At the DFT (PBEsol) level, SrAl$_2$Y (Fm$\bar{3}$m) shows a softest optical mode frequency at q = 0 (negative if unstable) of 141.5 cm^-1 and an electronic MFP λ$_e$ (T = 300 K) of 4.605 nm.
At the hybrid DFT (HSE06) level, NbRh$_3$In$_2$ (P4/mmm) shows a formation energy per atom of -0.6 eV/atom.
At the PET-OMat-S (machine-learned potential) level, YSc2In2N5 (Imm2) shows an average volume per atom of 13 Å³ per atom.
At the HSE06+D3 level, SiCl$_4$ (I$\bar{4}$3m) (remark: doubtful: two programs disagree under rev-vdW-DF2) shows an average volume per atom of 37 Å³ per atom.
According to hybrid DFT (HSE06), Na$_4$Au$_2$PSb (Amm2) has a lattice parameter a of 5.857 Å, a length of lattice vector b of 9.031 Å, a unit-cell parameter c of 7.254 Å, a crystal density of 5.528 g/cm^3 and a mean NN distance of 2.761 Å.
At the PBEsol+SOC level, K$_2$H$_2$Te (C2/c) shows a softest optical mode frequency at q = 0 (negative if unstable) of -87.19 cm^-1.
At the r2SCAN+SOC level, PtPd$_2$Zn (Pmmm) shows a mean density of states in a window of roughly ±0.4 eV centred on E$_F$ of 0.788 states/eV per atom.
At the GFN1-xTB (tight binding) level, h-BN (-2.4% biaxial strain in the (0001) plane) shows a calculated direct gap E$_g$,dir of 4.215 eV. Measurements on BN (hexagonal (h-BN), P63/mmc) find a smallest direct gap of 6.45 eV (film, doped, 300 K, photocurrent excitation spectroscopy).
According to rMS-RPBEl, Ag2InBS4 (I-4) has a formation energy per atom of -0.2 eV/atom.
According to DFT (PBEsol), NbAl$_5$ (Amm2) has an aggregate compressional wave velocity V$_P$ of 6.333 km s⁻¹, a v$_t$ (polycrystal) of 3.053 km s⁻¹ and an elastic-constant Debye temperature T$_D$ of 404.2 K.
At the GFN1-xTB (tight binding) level, AgI (Fm-3m) shows an average volume per atom of 29 Å³ per atom. Measurements on AgI (P6mm) find a volume of 34.45 Å³/atom (diffraction).
At the WC level, ZrSc3In2Al2 (I4mm) (remark: doubtful: it includes the strain energy of another functional's geometry) shows an alloy formation enthalpy from the P4/mmm parent compounds Zr$_2$InAl and Sc$_2$InAl of 9.797 meV per atom.
According to DFT (r2SCAN), MgRh5 (P-62m) (on the lattice of MgCu5) has a mean density of states in a window of roughly ±0.2 eV centred on E$_F$ of 0.822 states/eV per atom, an unscreened plasma energy averaged over polarisation directions of 3.638 eV, a Drude plasma frequency for light polarized in the basal plane of 3.354 eV, an intraband plasma energy for polarisation parallel to the c axis of 4.148 eV, a bulk resistivity × MFP, directional mean of 14.04 10⁻¹⁶ Ω m² and a product of resistivity and electron mean free path in the ab plane of 15.96 10⁻¹⁶ Ω m².
At the DFT (PBEsol) level, W$_2$IrPt (I4/mmm) shows a mean density of states in a window of roughly ±0.2 eV centred on E$_F$ of 0.594 states/eV per atom, an average Fermi velocity of 5.169 10⁵ m/s, a polycrystalline shear modulus in the Voigt-Reuss-Hill approximation of 195.6 GPa, a polycrystalline Young's modulus (Hill) of 494.0 GPa, an unscreened plasma energy averaged over polarisation directions of 6.528 eV and a Drude plasma frequency for light polarized in the basal plane of 7.030 eV.
According to hybrid DFT (HSE06), Cu2La2Sb2N (I4/mmm) has a formation energy per atom of -0.6 eV/atom.
At the DFT (r2SCAN) level, Ta$_2$P$_3$ (P$\bar{6}$m2) shows a softest optical mode frequency at q = 0 (negative if unstable) of 108.0 cm^-1.